DFT results

MnBeSeS (Pmm2, no. 25) by SevenNet-l3i5 (machine-learned potential) (remark: not the ground state; without LO-TO splitting) => top zone-centre optical mode 516 1/cm
cubic SrTiO3 (Pm-3m), +1.6% biaxial strain in the (001) plane by WC => calculated lowest direct band-gap energy E<sub>dir</sub> 2.078 eV [measured: unstrained SrTiO3 (cubic perovskite, Pm-3m): smallest direct gap = 3.77 eV (single crystal, 300 K, spectroscopic ellipsometry)]
HfSnO4 (P21/m) by PBEsol => CBM effective mass 0.41 mₑ
V<sub>2</sub>CaP<sub>2</sub>O<sub>10</sub> (Fdd2, no. 43) by PBE+U => net magnetic moment μ 0.13 μB per atom
LiBO<sub>2</sub> (P2<sub>1</sub>/c, no. 14), ε_[001] = -2.25%, uniaxial by HSE06@PBE => calculated band gap 7.64 eV [measured: unstrained LiBO2 (P21/c): optical gap = 7.56 eV (vacuum-UV transmission cutoff)]
Mo4IrPt2Ag (Pmm2), +0.75% biaxial strain in the (001) plane by LDA => volume 14.9 Å3/atom
HgPNI<sub>2</sub> (Amm2, no. 38), at 4 GPa by rev-vdW-DF2 => volume 25.7 Å3/atom
BaGeZr<sub>2</sub>O<sub>6</sub> (Pmm2, no. 25) by AM05 (remark: doubtful) => directional harmonic mean hole mass ⟨1/m<sub>h</sub>*⟩⁻¹ 3.180 mₑ
ordered Hg<sub>0.875</sub>Zn<sub>0.125</sub>Se<sub>0.375</sub>Te<sub>0.625</sub> (R3m, no. 160), (0001) biaxial strain, ε<sub>∥</sub> = +2.25%, ε<sub>⊥</sub> = 0 by PBEsol => nearest-neighbor distance averaged over all atoms 2.736 angstrom, minimum first-shell coordination distance d<sub>min</sub> of Zn 2.656 angstrom, maximum first-shell bond length around zinc 2.747 angstrom
GaCuOSe (P3m1, no. 156) by MACE-MPA-0 (machine-learned potential) => volume 17.1 Å3/atom
OsLiO<sub>3</sub> (R-3c, no. 167), +1.5% (10-10) biaxial strain by PET-MAD-S 1.6 (machine-learned potential) => volume 9.9 Å3/atom
NbVO<sub>4</sub> (P-4m2, no. 115) by PET-OMat-S (machine-learned potential) => min. optical phonon freq. at Γ (imag. as negative) -65.52 1/cm
ordered Sn<sub>0.1</sub>Si<sub>0.4</sub>Ge<sub>0.5</sub> (Imm2, no. 44) by r²SCAN => lattice parameter along the a axis 3.995 angstrom, unit-cell parameter b 19.99 angstrom, c lattice constant 5.655 angstrom, crystallographic density D<sub>x</sub> 4.369 g cm⁻³, nearest-neighbor distance averaged over all atoms 2.417 angstrom, minimum first-shell coordination distance d<sub>min</sub> of Si 2.395 angstrom
TaLi<sub>2</sub>SbO<sub>6</sub> (P4/m, no. 83), at 12 GPa by PET-OMAD-S (machine-learned potential) => volume 10.5 Å3/atom
α-Si<sub>3</sub>N<sub>4</sub>, under uniaxial strain of +2.4% in the [11-20] direction, other dimensions fixed by PBE => uniaxial stress (tension positive) 9.020 GPa
V<sub>3</sub>WSe<sub>7</sub>Te (P3m1, no. 156), fixed WMo<sub>3</sub>Se<sub>7</sub>Te cell by PBE+D3(BJ) => net magnetic moment μ 0.22 μB per atom
AlYO<sub>3</sub> (Imma, no. 74) by GLLB-SC (remark: doubtful) => directional harmonic mean hole mass ⟨1/m<sub>h</sub>*⟩⁻¹ 1.143 mₑ
ordered Sn<sub>0.625</sub>Si<sub>0.375</sub> (P-43m, no. 215) by GFN1-xTB (tight binding) => volume 28.9 Å3/atom
zinc blende ScN by r²SCAN => B<sub>0</sub> 148 GPa [measured: ScN (Fm-3m): bulk modulus = 221 GPa (powder, synchrotron XRD in a diamond anvil cell to 53.9 GPa)]
ordered Sc<sub>0.5</sub>In<sub>0.5</sub>N (P4/mmm, no. 123), ε_[001] = -0.75%, uniaxial by PBEsol => min. optical phonon freq. at Γ (imag. as negative) 150.3 1/cm
ZnTe (F-43m) by PBE => volume 29.3 Å3/atom [measured: volume = 28.08 Å³/atom (diffraction)]
AlGa<sub>2</sub>NAs<sub>2</sub> (P3m1, no. 156) by PBEsol => mean density of states in a window of roughly ±0.2 eV centred on E<sub>F</sub> 0.102 states/eV per atom, shear modulus (VRH average) 34.09 GPa, aggregate Young's modulus Y (VRH) 89.96 GPa, c<sub>11</sub> 119.6 GPa, c<sub>12</sub> 68.28 GPa, c<sub>13</sub> 48.78 GPa
Zn<sub>2</sub>AuPd<sub>4</sub>Zr (R-3m, no. 166), at 10 GPa by PBE => lattice parameter along the a axis 4.417 angstrom, c lattice constant 21.64 angstrom, crystallographic density D<sub>x</sub> 11.51 g cm⁻³, nearest-neighbor distance averaged over all atoms 2.670 angstrom, minimum first-shell coordination distance d<sub>min</sub> of Zr 2.633 angstrom, maximum first-shell bond length around zirconium 2.702 angstrom
V<sub>3</sub>ZrO<sub>8</sub> (C2/m, no. 12), ε_[010] = -3%, uniaxial by PET-OMat-S (machine-learned potential) => strain energy 8.465 meV per atom, uniaxial stress (tension positive) -8.181 GPa
LiSr3TaO6 (R-3c) by revPBE => formation energy from the elements -2.69 eV/atom
HgTe (F-43m), +1.6% uniaxial strain along [110] by PBE => volume 37.1 Å3/atom [measured: unstrained HgTe (F-43m): volume = 33.50 Å³/atom (diffraction)]
GeV<sub>3</sub>C<sub>3</sub>Sn (Pmm2, no. 25) by r²SCAN => mean density of states in a window of roughly ±0.2 eV centred on E<sub>F</sub> 0.479 states/eV per atom
SnRh (P6<sub>3</sub>/mmc, no. 194), fixed PtSn cell by CHGNet 0.3.0 (machine-learned potential) (remark: doubtful: it relaxed to a cell whose proportions differ from the given one's by over 8%; without LO-TO splitting) => top zone-centre optical mode 120 1/cm
LiInO2 (P63/mmc) by PBEsol => CBM effective mass 0.32 mₑ
NbYO<sub>4</sub> (P2<sub>1</sub>, no. 4), -1% (001) biaxial strain by GW (G0W0 from PBE) => calculated band gap 4.09 eV [measured: unstrained NbYO4 (C2/c): band gap = 4.1 eV (powder, absorption edge and luminescence excitation)]
chalcopyrite CuBS<sub>2</sub> by PBE => formation energy from the elements -0.35 eV/atom
InLuN<sub>2</sub> (P3m1, no. 156) by LDA => crystallographic density D<sub>x</sub> 8.574 g cm⁻³, nearest-neighbor distance averaged over all atoms 2.153 angstrom, lattice parameter along the a axis 3.617 angstrom, c lattice constant 5.433 angstrom, ⟨d<sub>NN</sub>⟩ (Lu site, 4-fold coordination) 2.162 angstrom